Crystal & Space group & Method & Remark & Result & experiment \\
\hline
1T-NbTe2 & P-3m1 & HSE06+D3(BJ) & without LO-TO splitting & maximum zone-center phonon frequency (no LO-TO splitting) 283 cm⁻¹ & NbTe2 (monoclinic distorted 1T, C2/m): highest zone-centre phonon = 254.1 cm⁻¹ (Raman spectroscopy) \\
rhombohedral Zr2Ir3In2 & R-3m & PBEsol & - & elastic stiffness c33 231.8 GPa; elastic stiffness c44 46.35 GPa; Poisson's ratio (Voigt–Reuss–Hill average) 0.354; longitudinal wave speed c_L in a polycrystal 4.343 km/s; isotropic aggregate V_S 2.066 km/s; Debye characteristic temperature from elastic data 260.4 K & - \\